Computed values

Si2CGe (Cmm2), +1% uniaxial strain along [001] / r²SCAN / longest C bond length in the first coordination shell: 2.069 Å / average strain perpendicular to the loading direction: -0.249 %
Mo2Bi2O7 (#227) / r²SCAN / calculated density: 8.287 g/cm^3 / mean NN distance: 2.096 Å / unit-cell parameter a: 10.50 Å / ⟨dNN⟩ (Mo site, 6-fold coordination): 2.030 Å
Mg3Nb6O11 (P-3m1), -2.25% biaxial strain in the (0001) plane / MN12-SX / calculated Eg: 1.26 eV
CuGe4Se3Te2 (I4mm), at 4 GPa / optB88-vdW / DOS within ~0.2 eV of EF: 0.427 states/eV per atom
SnCs2GeI6 (#160), +2% uniaxial strain along [11-20] / PET-MAD-S 1.6 (machine-learned potential) (remark: doubtful: the cells may differ in a second way, such as a distortion that only some of them made, so their differences needn't come from the stated change) / V/N: 46.5 Å^3/atom
PtNbS2TeSe (#1), P1 order with 80% unlike pairs / r2SCAN+D3(BJ) / unit-cell parameter a: 6.939 Å / cell parameter along the b axis: 7.010 Å / unit-cell edge length c: 7.086 Å / calculated density: 7.087 g/cm^3 / mean NN distance: 2.456 Å
TlAuPd2 (#131) / PBEsol / DOS within ~0.4 eV of EF: 0.363 states/eV per atom
SnPb4S3Se2 (#139) / HSE06 / V/N: 27.3 Å^3/atom
3R-GaAgO2, +1.6% uniaxial strain along [0001] / HSE06 / unit-cell parameter a: 2.993 Å / unit-cell edge length c: 18.87 Å / calculated density: 7.135 g/cm^3 / mean NN distance: 2.036 Å / minimum first-shell coordination distance d_min of Ag: 2.126 Å / longest Ag bond length in the first coordination shell: 2.126 Å [measured: unstrained GaAgO2 (3-layer polytype, R-3m): a = 2.989, c = 18.534 Å (powder)]
Al2Ni (#225) / r²SCAN / ΔHf: -0.46 eV/atom
NaRhAs (P213) / rev-vdW-DF2 / DOS within ~0.4 eV of EF: 0.594 states/eV per atom
Al2La2SrGe4 (#1), P1 order / PET-MAD-S 1.6 (machine-learned potential) / incompressibility: 60 GPa